When cubic titanium carbide is calculated with DFT-LDA, the volume is 9.7 Å³/atom. In the lab, it shows a volume of 10.13 Å³/atom (diffraction). We ran DFT (PBEsol) on Ga2ScAlO6 (space group P1, No. 1) (+1.5% biaxial strain in the (100) plane, other dimensions held) and found that its computed band gap E_g is 2.83 eV.